First-principles data

trigonal Mn2BiO6 (space group P-31m) | r2SCAN+U | shear modulus G: 90 GPa | Young modulus: 231 GPa
TaFeGe (space group Pnma) | r2SCAN | density: 11.80 g/cm3 | energy above the lowest-energy combination of other phases: -19 meV/atom | cohesive energy of the solid: 5.75 eV per atom | N(E_F): 0.44 per eV per atom
Ruddlesden-Popper barium orthostannate (space group I4/mmm) | HSE06 (remark: without LO-TO splitting) | highest phonon wavenumber at q = 0 (without LO–TO splitting): 605 cm-1
tetragonal InSc3S6 (space group I4_1/amd) | HSE06 | net spin moment: 0.00 Bohr magnetons per atom
tetragonal Mo5V3 (space group P4/mmm) | r2SCAN | net spin moment: 0.00 Bohr magnetons per atom
rhombohedral LiSbTe2(10-14) surface (space group R-3m) | r2SCAN+rVV10 | surface formation energy: 0.33 J/m²
tetragonal ZnCa3O4 (space group P4/mmm) | r2SCAN | electronic contribution to the dielectric constant from r2SCAN: 3.91
rhombohedral In6Se3S2 (space group R-3m) | r2SCAN+rVV10 | shear modulus G: 18 GPa | Young modulus: 49 GPa
rhombohedral Ga3Dy (space group R-3m) | r2SCAN | mean atomic volume: 18.9 Å³/atom [experiment: Ga3Dy (Pm-3m): volume 19.48 Å³/atom (diffraction)]
orthorhombic lanthanum tantalate (space group Cmc2_1) | r2SCAN+rVV10 | calculated band gap: 3.83 eV
tetragonal In3CuP2Te2 (space group P-4m2) | HSE06 | calculated band gap: 0.79 eV
cubic InOsNd4 (space group F-43m) | r2SCAN | formation energy: -0.33 eV per atom